Calculated properties

C3BrN (P21/m) by HSE06+D3 -> calculated minimum direct band gap 4.973 eV
Sc5GaN6 (P2/m) by HSE06 -> calculated minimum direct band gap 1.353 eV
chalcopyrite GaAgSe<sub>2</sub> by HSE06 -> calculated minimum direct band gap 1.387 eV; vs measured: band gap = 1.7 eV (optical absorption edge)
zinc indium oxide (Zn<sub>3</sub>In<sub>2</sub>O<sub>6</sub>) (R3m, #160) by r2SCAN0 -> calculated minimum direct band gap 3.321 eV; vs measured: Zn3In2O6 (lamellar, wurtzite-type ZnO slabs interspersed with InO3 lamella, R-3m): band gap = 2.6 eV
SnSrSSe (P4/mmm, #123), on the lattice of SrPbSSe by TASK -> calculated minimum direct band gap 0.788 eV
alpha-Zr<sub>2</sub>N<sub>2</sub>S, -2.4% uniaxial strain along [0001], other dimensions held by M06-2X -> calculated minimum direct band gap 5.186 eV
Hg<sub>2</sub>Br<sub>3</sub>I (Cm, #8), at 2 GPa by DD-r2SCANH -> calculated minimum direct band gap 3.156 eV
Ga<sub>5</sub>B<sub>3</sub>P<sub>8</sub> (R3m, #160) by r2SCAN0 -> calculated minimum direct band gap 2.587 eV
ScAlN2 (R-3m), at 10 GPa by HSE06 -> calculated minimum direct band gap 3.824 eV
AlGa3P3As (R3m) by HISS -> calculated minimum direct band gap 2.738 eV
CaIn2O4 (Fd-3m) by M05 -> calculated minimum direct band gap 4.574 eV; vs measured: CaIn2O4 (Pnma): band gap = 3.2 eV (powder, approximate, RuO2-loaded photocatalyst)
NaBrF2 (P63/mmc) by evGW0@PBEsol -> calculated minimum direct band gap 5.620 eV
lithium mercury aluminum selenide (LiHg<sub>2</sub>AlSe<sub>4</sub>) (I-4, #82) by r2SCAN -> calculated minimum direct band gap 1.360 eV
cesium vanadium chloride (CsVCl<sub>6</sub>) (C2/m, #12) by TASK -> calculated minimum direct band gap 1.263 eV
barium aluminum selenide (BaAl<sub>2</sub>Se<sub>4</sub>) (Ama2, #40) by revPBE0 -> calculated minimum direct band gap 4.372 eV
beryllium cadmium mercury telluride (Be<sub>2</sub>Cd<sub>2</sub>HgTe<sub>5</sub>) (R3m, #160) by PBEsol -> calculated minimum direct band gap 0.498 eV